ZrVNbN3 (P3m1) was studied in MACE-MPA-0 (machine-learned potential), where its incompressibility equals 247 GPa.
TaKO3 (Cmmm) was studied in DFT-HSE06, where its computed direct gap Eg,dir equals 4.327 eV. Experiment gives TaKO3 (Pm-3m) a smallest direct gap of 4.15 eV (295 K, spectroscopic ellipsometry).
Within DFT-HSE06, TaAlCa2O6 (R-3) is found to have a computed direct gap Eg,dir of 5.853 eV.
GaInZn4O7 (P63/mmc) ((0001) plane strained biaxially by -1.2%) was studied in DFT-r2SCAN, where its strain along the (0001) plane normal equals 1.045 %.
TiZrSe2Te2 (P3m1) was studied in rVV10, where its min. optical phonon freq. at Γ (imag. as negative) equals 23.95 cm-1.
Hf3Te2 (I4/mmm) ((001) plane strained biaxially by +1.5%) was studied in DFT (LDA), where its density of states within about 0.2 eV of the Fermi energy equals 0.555 states/eV per atom.
Within DFT-HSE06, YCaC4 (Cmmm) is found to have an atomic volume of 14.5 Å³/atom.
InK3Br4 (I4/mmm) ((001) plane strained biaxially by +2.4%) was studied in DFT (LDA), where its atomic volume equals 34.0 Å³/atom.
BaPbF6 (R-3) was studied in DFT-PBEsol, where its atomic volume equals 15.0 Å³/atom. When BaPbF6 (R-3m) is measured, the volume is 15.08 Å³/atom (diffraction).
MnCoNiSn (F-43m) (on the lattice of MnCoNiAl) was studied in DFT-HSE06, where its magnetic moment per atom equals 1.50 μB/atom. When unstrained MnCoNiSn (F-43m) is measured, the saturation moment per atom is 1.2 μB (5 K, magnetisation isotherm to 50 kOe).
Within PET-MAD-S 1.6+D3(BJ) (machine-learned potential), ZnHgCa2S4 (R3m) is found to have a c44 of 0.63 GPa and a Poisson's ratio from the Hill-averaged bulk and shear moduli of 0.446.
Within PET-OMAD-S+D3(BJ) (machine-learned potential), HfMgBaSe4 (P4/nbm) is found to have a formation energy of -1.36 eV/atom.